Within GGA-PBEsol, Ru₂GaP (P4/mmm, no. 123) is found to have a second-order elastic constant C13 of 162.8 GPa, a second-order elastic constant C33 of 380.2 GPa, a second-order elastic constant C44 of 78.60 GPa, a directionally averaged bare plasma frequency of 6.278 eV, an in-plane Drude plasma frequency of 6.695 eV and a c-axis Drude plasma frequency of 5.348 eV.
Cu₅Ge (C2/m, no. 12) was studied in HSE06, where its lowest zone-center optical phonon frequency (negative if imaginary) equals 109.7 cm⁻¹.
WAg₂Cu (P4/mmm, no. 123) was studied in r²SCAN, where its c-axis Drude plasma frequency equals 4.355 eV, its ρ0λ averaged over transport directions equals 9.696 10⁻¹⁶ Ω m², its basal-plane ρλ equals 8.310 10⁻¹⁶ Ω m² and its c-axis resistivity scaling figure of merit (ρ0λ) equals 14.55 10⁻¹⁶ Ω m².
Within SevenNet-l3i5 (machine-learned potential), NaLuSb₂O₆ (R3, no. 146) is found to have an enthalpy of formation of -1.98 eV/atom.
Within GGA-PBEsol, Tl₂H₂I₃Br (Fmm2, no. 42) (under biaxial strain of +0.5% in the (001) plane) is found to have a lowest zone-center optical phonon frequency (negative if imaginary) of 19.45 cm⁻¹.
Within LDA, Ga₂TeSe (P6̄m2, no. 187) (remark: without LO-TO splitting) is found to have a top zone-centre optical mode of 299 cm⁻¹.
Sc₃VP₄ (P3m1, no. 156) was studied in r²SCAN, where its electronic density of states near the Fermi level (within about 0.2 eV) equals 0.322 states/eV per atom, its Hill shear modulus equals 75.13 GPa, its Young's modulus (Voigt–Reuss–Hill average) equals 185.0 GPa, its second-order elastic constant C11 equals 190.4 GPa, its second-order elastic constant C12 equals 59.48 GPa and its second-order elastic constant C13 equals 79.85 GPa.
zinc-blende copper(II) oxide (under uniaxial strain of -1.2% in the [110] direction) was studied in MS2, where its electronic density of states near the Fermi level (within about 0.2 eV) equals 1.146 states/eV per atom and its mean magnitude of the group velocity on the Fermi surface equals 2.874 10⁵ m/s.
Within r²SCANh, lead monoxide (Pnma, no. 62) is found to have a theoretical smallest direct gap of 2.893 eV. As measured, PbO (P4/nmm) has a smallest direct gap of 2.84 eV (300 K, optical absorption).
Ti₂PSe₂ (C2/m, no. 12) was studied in GGA-PBEsol, where its electronic density of states near the Fermi level (within about 0.4 eV) equals 0.394 states/eV per atom.
MgAg2SiS4 (P-42m) was studied in PET-OMAD-S (machine-learned potential), where its bulk modulus equals 64 GPa.
Within HSE06, CaLaNi₂Si₄ (Amm2, no. 38) (remark: without LO-TO splitting) is found to have a top zone-centre optical mode of 393 cm⁻¹.
RuGa2 (Fddd) (at 9 GPa) was studied in HSE03, where its theoretical smallest direct gap equals 1.467 eV.
Within PET-MAD-S 1.6 (machine-learned potential), Cd₃ZnSe₃Te (Pm, no. 6) is found to have a lowest zone-center optical phonon frequency (negative if imaginary) of 35.92 cm⁻¹.
Within SevenNet-l3i5+D3(BJ) (machine-learned potential), ZnHgPb₂O₆ (R3, no. 146) is found to have a lowest zone-center optical phonon frequency (negative if imaginary) of 49.73 cm⁻¹.
Ag2ScBO4 (I-4) (on the lattice of Ag2AlBO4) was studied in HSE06, where its theoretical VBM–CBM gap equals 2.31 eV.
Within r²SCAN, Sc₃Zn₂Ge (P3̄m1, no. 164) is found to have a lowest zone-center optical phonon frequency (negative if imaginary) of 107.0 cm⁻¹.
Within GGA-PBEsol, Zr2MoPd (P4/mmm) is found to have a second-order elastic constant C13 of 109.6 GPa, a second-order elastic constant C33 of 234.0 GPa, a second-order elastic constant C44 of 42.70 GPa, a polycrystalline Poisson's ratio ν (Hill average) of 0.354, a vL (polycrystal) of 5.049 km/s and a transverse sound velocity vt of the polycrystalline aggregate of 2.398 km/s.
AlClBrI (P2₁/m, no. 11) was studied in r²SCAN+D3(BJ) (remark: doubtful), where its mh* (harmonic average over directions) equals 3.835 m0.
ScPtSn (P6₃mc, no. 186) was studied in GGA-PBEsol, where its bulk modulus equals 110 GPa.
Within r²SCAN, LaMnCoGe2 (I-4m2) (remark: doubtful) is found to have a ρ of 7.154 g/cc, an average nearest-neighbor distance ⟨dNN⟩ of 2.624 Å, an average distance between Mn and its 4 nearest neighbours of 2.469 Å and an average distance between Co and its 4 nearest neighbours of 2.469 Å.
Be2AsP7 (P1) was studied in r²SCAN, where its transverse sound velocity vt of the polycrystalline aggregate equals 3.876 km/s and its Debye characteristic temperature from elastic data equals 488.5 K.
Within GGA-PBEsol, In3B3As4Sb2 (P3m1) is found to have a second-order elastic constant C33 of 147.0 GPa, a second-order elastic constant C44 of 21.89 GPa, a polycrystalline Poisson's ratio ν (Hill average) of 0.338, a HV (empirical estimate) of 3.549 GPa, a vL (polycrystal) of 4.068 km/s and a transverse sound velocity vt of the polycrystalline aggregate of 2.013 km/s.
Within HSE06, NbPt₂ (Immm, no. 71) (+1.6% (001) biaxial strain, out-of-plane dimension fixed) is found to have an electronic density of states near the Fermi level (within about 0.2 eV) of 0.452 states/eV per atom, a mean magnitude of the group velocity on the Fermi surface of 7.451 10⁵ m/s, a ΔE vs. the undeformed cell of 15.37 meV atom⁻¹ and a ⟨σ∥⟩ (tension positive) of 9.397 GPa.